DFT results

At the GLLB-SC level, Sn2GeSeTe2 [P3m1] shows a theoretical direct band gap of 0.709 eV.
At the DFT-HSE06 level, tetragonal PbTiO$_3$ shows a theoretical direct band gap of 3.926 eV.
At the HSE06@PBE level, Ga4PAs3 [I-42m] (-4.5% biaxial strain in the (001) plane) shows a theoretical direct band gap of 1.447 eV. Measurements on Ga4PAs3 (alloy, F-43m) find a band gap of 1.72 eV (film, photoluminescence).
At the RPBE level, Ba1 O2 [Pnma] (at a pressure of 4.5 GPa) shows a theoretical direct band gap of 3.851 eV.
At the DFT-HSE06 level, SrPbF4 [P4/mmm] (on the lattice of SrCaF4) shows a theoretical direct band gap of 6.404 eV.
At the DFT-PBEsol level, diopside (CaMgSi$_2$O$_6$) [C2/c] shows a theoretical direct band gap of 5.041 eV.
According to HSE06@PBE, AlBN2 [P-4m2] has a theoretical direct band gap of 4.436 eV.
According to PBE0, Ge5SiN8 [I-4] has a theoretical direct band gap of 4.174 eV.
According to DFT-PBEsol, HfZr3O8 [Amm2] (-0.5% biaxial strain in the (010) plane) has a theoretical direct band gap of 4.150 eV.
At the DFT-r2SCAN level, Al1 In1 O3 [R3m] shows a theoretical direct band gap of 3.139 eV.
At the DFT-HSE06 level, SnF2 [P41212] (+1.6% uniaxial strain along [100], other dimensions held) shows a theoretical direct band gap of 4.955 eV.
According to GW (G₀W₀@PBE), Al4 As3 Sb1 [P$\bar{4}$3m] has a theoretical direct band gap of 1.290 eV.
According to DFT-PBEsol, Br1 Ge1 I2 Rb1 [Cm] (+2.4% uniaxial deformation along [001]) has a theoretical direct band gap of 0.824 eV.
According to DFT-r2SCAN, Al1 Ga1 N2 [P3m1] (+1.5% (0001) biaxial strain) has a theoretical direct band gap of 2.952 eV.
According to DFT-PBEsol, SiGe3O8 [C2] (-1% uniaxial strain along [010]) has a theoretical direct band gap of 3.750 eV.
According to DFT-PBEsol, CsSnF3 [Pm-3m] has a theoretical direct band gap of 1.366 eV.
At the HSE06@PBE level, Ba2BiSbO6 [R-3] (remark: doubtful: the step to a band edge, which was taken from another method's bands, may not hold here) shows a theoretical direct band gap of 4.144 eV.
According to DFT-HSE06, C1 Cd1 F1 K1 O3 [P$\bar{6}$m2] has a theoretical direct band gap of 3.555 eV. When C1 Cd1 F1 K1 O3 (P-6m2) is measured, the optical gap is 5.11 eV (powder, diffuse reflectance).
According to GW (G₀W₀@PBE), 1T-SnSe$_2$ [P$\bar{3}$m1] has a theoretical direct band gap of 1.333 eV. Measurements on SnSe2 (P-3m1) find a smallest direct gap of 1.62 eV (optical measurement).
At the PBE0@PBE level, Ga5AlN6 [P3m1] (-1% uniaxial strain along [11-20]) shows a theoretical direct band gap of 4.123 eV.
According to HSE06@PBE, SbNbO4 [Pna21] has a theoretical direct band gap of 4.155 eV. In experiments on it, the band gap is 3.1 eV (powder, diffuse reflectance).
At the PBE+D3 level, Al4 As1 P2 Sb1 [Pmm2] (-2% uniaxial deformation along [010]) shows a theoretical direct band gap of 0.791 eV.
At the HSE06@PBE level, zincblende ZnSe [F$\bar{4}$3m] (+2% (001) biaxial strain) shows a theoretical direct band gap of 2.186 eV. Experimentally, unstrained ZnSe (F-43m) has a band gap of 2.7 eV (bulk).
At the PBE+D3(BJ) level, zincblende CdSe shows a theoretical direct band gap of 0.572 eV. Measurements on CdSe (F-43m) find a band gap of 1.77 eV (cubic, 0 K value).